{"formula": "Sn₃MgO₄", "sg": "I4mm", "xc": "PBEsol+D3", "hole effective mass (harmonic mean over directions) [m₀]": 0.744}
{"formula": "GeSi₃C₃Sn", "sg": "P3m1", "xc": "PET-OMat-S (machine-learned potential)", "min. optical phonon freq. at Γ (imag. as negative) [cm-1]": 88.70}
{"formula": "ZnAg₃", "sg": "Pm3̄m", "case": "neutral zinc vacancy (V_Zn), 32 atoms per supercell", "xc": "PBEsol", "average outward displacement of the defect's nearest neighbors [Å]": -0.019, "largest atomic shift in the host crystal [Å]": 0.019}
{"formula": "AlB2-type titanium diboride", "case": "molybdenum atom occupying a titanium lattice site (Mo_Ti), substitution level 1/8", "xc": "PBEsol", "substitution energy E_sub [eV]": 1.9}
{"formula": "GaAl₃N₂P₂", "sg": "P3m1", "xc": "r²SCAN+D3(BJ)-ATM", "remark": "doubtful: the cell and its end members may not have kept one structure", "mixing enthalpy with respect to P3m1 Al₂NP and P3m1 Ga₂NP [meV per atom]": 33.30}
{"formula": "Pd₂Co₂Fe", "sg": "C2/m", "xc": "EAM (force field)", "volume [Å^3/atom]": 13}
{"formula": "Si₂CGe", "sg": "R3m", "case": "phosphorus atom occupying a carbon lattice site (P_C), substitution level 1/7", "xc": "TPSS", "density of states within about 0.4 eV of the Fermi energy [states/eV per atom]": 0.217}
{"formula": "Ag", "sg": "Fm-3m", "xc": "r²SCAN", "volume [Å^3/atom]": 17, "lab value": "volume = 17.05 Å³/atom (293 K, diffraction)"}
{"formula": "tellurium(111)", "sg": "Pm3̄m", "case": "7.3 Å thick layer", "xc": "LDA", "surface formation energy [J m⁻²]": 0.7}
{"formula": "As₃SbSe₃Te₃", "sg": "P1", "case": "tin atom occupying an arsenic lattice site (Sn_As) (next to 3 Se and 3 Te), substitution level 1/9", "xc": "PBEsol", "remark": "doubtful", "substitution energy E_sub [eV]": -0.6}
{"formula": "AlGa₄As₂P₂Sb", "sg": "Cm", "xc": "r²SCAN+SOC", "remark": "doubtful: it includes the strain energy of another functional's geometry", "formation enthalpy [eV/atom]": -0.4}
{"formula": "BiCo₄Zr₄Sb₃", "sg": "P4̄3m", "case": "neutral zirconium vacancy (V_Zr) (site 1 of 2), 24 atoms per supercell", "xc": "PBE", "remark": "doubtful: the moment doesn't fit the electron count, so bands are partly filled on this k-mesh", "computed largest spacing between adjacent energy levels near the Fermi level [eV]": 0.460, "computed E_LUMO − E_HOMO [eV]": 0.000}